| compound | symmetry | case | functional | remark | result | measured |
|---|---|---|---|---|---|---|
| monoclinic Cd3Te2Se | Cc | 300 K | r²SCAN+rVV10 | - | lattice heat conductivity 3.4 W m⁻¹ K⁻¹; kL (no isotope scattering) 3.4 W m⁻¹ K⁻¹; κL at 100 nm grain size 1.6 W m⁻¹ K⁻¹; lattice contribution to the thermal diffusivity 2.8 mm²/s; heat capacity at constant volume (Cv) 1.24 MJ/(m³ K); heat-capacity-weighted relative anharmonic linewidth (% of phonon frequency) 3.5 | - |
| rhombohedral HfP2S6 | R3 | - | r²SCAN and r²SCAN+rVV10 | signs depend on the cell's orientation | ionic contribution to the clamped EO tensor element r22 -2.20 pm/V; ionic contribution to the clamped EO tensor element r41 0.43 pm/V; ionic contribution to the clamped EO tensor element r33 0.05 pm/V; ionic contribution to the clamped EO tensor element r11 -0.05 pm/V; ionic contribution to the clamped EO tensor element r51 -0.02 pm/V; ionic contribution to the clamped EO tensor element r13 0.00 pm/V | - |
| MgSb4Se7 | C2/m | holes | HSE06 + spin-orbit coupling | - | Seebeck coefficient S at T = 600 K and doping concentration 1e+18 cm⁻³ 606 uV/K; Seebeck coefficient S at T = 600 K and doping concentration 1e+19 cm⁻³ 432 uV/K; Seebeck coefficient S at T = 600 K and doping concentration 1e+20 cm⁻³ 257 uV/K; Seebeck coefficient S at T = 600 K and doping concentration 1e+21 cm⁻³ 95 uV/K | - |
| TiP2S8 | P-4n2 | at 300 K | r²SCAN+rVV10 | - | lattice heat conductivity 1.4 W m⁻¹ K⁻¹; kL (no isotope scattering) 1.5 W m⁻¹ K⁻¹; κL at 100 nm grain size 1.1 W m⁻¹ K⁻¹; lattice contribution to the thermal diffusivity 0.99 mm²/s; heat capacity at constant volume (Cv) 1.45 MJ/(m³ K); heat-capacity-weighted relative anharmonic linewidth (% of phonon frequency) 2.3 | - |
| SbSiSe3 | R-3 | - | r²SCAN+rVV10 | - | centroid of the Sb-projected phonon DOS 96 1/cm; centroid of the Si-projected phonon DOS 359 1/cm; centroid of the Se-projected phonon DOS 129 1/cm | - |
| orthorhombic CsGdCdTe3 | Cmcm | - | r²SCAN+rVV10 | - | calculated direct gap Eg^dir 1.85 eV; calculated band gap with SOC 1.46 eV | - |
| Dy2O2(SO4) | C2/c | - | r²SCAN | - | u_rms(Dy) along a at 298 K 0.074 Å; Dy rms displacement from equilibrium along b, ⟨u_b²⟩^(1/2), at 298 K 0.066 Å; u_rms of Dy along c at 298 K 0.067 Å; u_rms(S) along a at 298 K 0.072 Å; S rms displacement from equilibrium along b, ⟨u_b²⟩^(1/2), at 298 K 0.065 Å; u_rms of S along c at 298 K 0.069 Å | - |
| cubic Rb10SrSn12 | I-43m | - | r²SCAN | - | E_hull 0.0 meV atom⁻¹; cohesive energy Ec 2.51 eV/atom; D_calc 4.07 g/cm^3; E_form (SOC) -0.407 eV/atom | - |
| monoclinic Ca2CoSbO6 | P2_1/c | - | r²SCAN+U | - | 1D u_rms(Ca) at 0 K 0.048 Å; 1D u_rms(Co) at 0 K 0.038 Å; 1D u_rms(Sb) at 0 K 0.028 Å; 1D u_rms(O) at 0 K 0.056 Å | - |
| rhombohedral CaMnO3 | R-3 | 300 K | r²SCAN+U | - | lattice thermal conductivity along the a axis 10 W m⁻¹ K⁻¹; lattice thermal conductivity along the b axis 10 W m⁻¹ K⁻¹; κ_lat (c axis) 7.8 W m⁻¹ K⁻¹ | CaMnO3 (Pnma): thermal conductivity = 3.5 W/(m K) (polycrystal, 295 K); CaMnO3 (orthorhombic perovskite, Pnma): thermal conductivity = 3.5 W/(m K) (undoped, approximate) |
| Ca2MnRhO6 | P21/m | - | r²SCAN+U | - | atomic volume 10.9 Å^3/atom | - |
| YNi3AuB | P6/mmm | - | r²SCAN | - | 1D u_rms(Y) at 298 K 0.089 Å; 1D u_rms(Ni) at 298 K 0.075 Å; 1D u_rms(Au) at 298 K 0.071 Å; 1D u_rms(B) at 298 K 0.077 Å | - |
| monoclinic Dy2O3 | C2/m | O 1s core level | HSE06 | - | binding energy EB (E_VBM = 0) 526.09 eV | - |
| Cr2AlB2 MAB phase | - | - | r²SCAN | - | linear strain along a (%) per 1% increase in volume 0.29; per cent change in b-axis length for a unit-cell volume change of 1 per cent 0.32; per cent change in c-axis length for a unit-cell volume change of 1 per cent 0.39 | - |
| orthorhombic BaCa2PdO5 | Immm | - | r²SCAN | has imaginary modes; may be too low, without LO-TO splitting | upper limit of the phonon spectrum 834 1/cm | - |
| K4U3MoO12 | I4/mmm | - | r²SCAN+U | - | u_rms of K along c at 298 K 0.115 Å; K RMS displacement ⊥ c at 298 K 0.116 Å; u_rms of U along c at 298 K 0.050 Å; U RMS displacement ⊥ c at 298 K 0.052 Å; u_rms of Mo along c at 298 K 0.057 Å; Mo RMS displacement ⊥ c at 298 K 0.060 Å | - |